Simulation summary

compound & space group & case & functional & remark & result & lab value \\
\hline
TaZr$_{3}$C$_{2}$N$_{2}$ & P$\bar{6}$m2, hexagonal & - & DFT (LDA) & doubtful: it includes the strain energy of another functional's geometry & E$_{form}$ -1.56 eV per atom & - \\
strontium silver rhodium hydride (SrAgRhH$_{6}$) & F$\bar{4}$3m, cubic & - & PET-OMAD-S (machine-learned potential) & - & isotropic aggregate V$_{P}$ 3.845 km/s; polycrystalline transverse sound velocity 1.920 km/s; Debye temperature from elastic wave velocities 296.9 K & - \\
LuO2 & P-1 & - & mTASK & - & calculated E$_{g}$ 0.00 eV & - \\
scandium oxide (Sc$_{3}$O) & R$\bar{3}$c, rhombohedral & - & DFT-PBEsol & - & intrinsic resistivity at 300 K 69.1 μΩ·cm & - \\
Co2CrS4 & P-42m & - & r²SCAN+rVV10 & doubtful & electronic DOS in a window of about ±0.4 eV centered on the Fermi energy 0.722 states/eV per atom; spin polarization around the Fermi energy -29.03 %; largest single-site spin moment (m$_{max}$) 1.814 μB & - \\
Li3PTeSe3 & Cm & +1.5% biaxial strain in the (100) plane, other dimensions held & DFT-PBEsol & - & frequency of the lowest Γ-point optical mode (negative values denote imaginary frequencies) 37.23 cm^-1; relative permittivity ε$_{r}$ (electronic contribution, averaged over directions) 6.095; directionally averaged long-wavelength refractive index 2.469 & - \\
yttrium scandium aluminum nitride (YSc$_{2}$AlN$_{4}$) & R$\bar{3}$m, rhombohedral & - & DFT-PBEsol & - & bulk elastic modulus 205 GPa & - \\
Ga$_{3}$Al$_{3}$P$_{5}$As & P3m1, trigonal & - & DFT-PBEsol & - & electron effective mass 0.31 mₑ & - \\
In3AlBi4 & R3m & - & DFT-r2SCAN & - & electronic DOS in a window of about ±0.2 eV centered on the Fermi energy 0.045 states/eV per atom & - \\
cinnabar HgTe & - & [11$\bar{2}$0]–[0001] shear strain: +3.6% & DFT-HSE06 & - & calculated E$_{g}$ 1.29 eV & unstrained HgTe (zincblende, F-43m): band gap = 0.0 eV (298 K, zero-gap, direct) \\
Ba$_{2}$Ag$_{5}$YSe$_{5}$S & Cm, monoclinic & - & DFT-r2SCAN & without LO-TO splitting & highest Γ-point phonon frequency 234 cm^-1 & - \\
LaC & I4/mmm & - & optPBE-vdW & - & average volume per atom 20.4 Å³/atom & - \\
calcium tantalum oxide (CaTa$_{2}$O$_{6}$) & P4/mmm, tetragonal & - & HSEsol & - & calculated E$_{g}$ 3.41 eV & CaTa2O6 (phase not stated): band gap = 4.0 eV \\
Si$_{2}$CGe & I$\bar{4}$2d, tetragonal & - & WC & - & calculated E$_{g}$^dir 0.477 eV & - \\
La2Ag2SiGa & P3m1 & - & PET-OMat-S (machine-learned potential) & - & average volume per atom 24.4 Å³/atom & - \\
GeIBr2 & C2/m & - & HSE06+D3 & - & length of lattice vector a 7.236 Å; b 12.02 Å; unit cell dimension c 8.204 Å; mass per unit volume 3.550 g/cm3; average nearest-neighbor distance ⟨d$_{NN}$⟩ 2.345 Å; lattice angle β of the conventional cell 109.6 ° & - \\
rubidium palladium phosphide (Rb$_{2}$PdP$_{2}$) & Cmcm, orthorhombic & - & DSH & doubtful: the k-points may have missed a band edge, or a crossing of bands & calculated E$_{g}$ 2.25 eV & - \\
Y-Ga compound YGa$_{2}$ & P6/mmm, hexagonal & - & BLYP & - & average volume per atom 22.2 Å³/atom & volume = 21.05 Å³/atom (diffraction) \\
La-Au-Sn compound LaAuSn & P6$_{3}$mc, hexagonal & under biaxial strain of +2% in the (0001) plane & DFT-PBEsol & - & average volume per atom 25.7 Å³/atom & - \\
NaIF6 & R-3 & - & HLE16 & - & relative permittivity ε$_{r}$ (electronic contribution, averaged over directions) 2.208; directionally averaged long-wavelength refractive index 1.486; birefringence n$_{∥}$ − n$_{⊥}$ relative to the optic axis 0.041 & - \\
Sn$_{3}$Ge$_{2}$Si & Imm2, orthorhombic & - & DFT-r2SCAN & - & average volume per atom 28.1 Å³/atom & - \\
HfZrS$_{3}$Se & Pm, monoclinic & -1% [001] uniaxial strain & PET-OMat-S+D3(BJ) (machine-learned potential) & without LO-TO splitting & highest Γ-point phonon frequency 320 cm^-1 & - \\
In4PSb3 & P3m1 & - & DFT-PBEsol & without LO-TO splitting & highest Γ-point phonon frequency 291 cm^-1 & - \\
potassium gold phosphide (K$_{3}$Au$_{3}$P$_{2}$) & R$\bar{3}$m, rhombohedral & - & MACE-MPA-0 (machine-learned potential) & doubtful: it relaxed to a cell whose proportions differ from the given one's by over 8% & average volume per atom 30.0 Å³/atom & - \\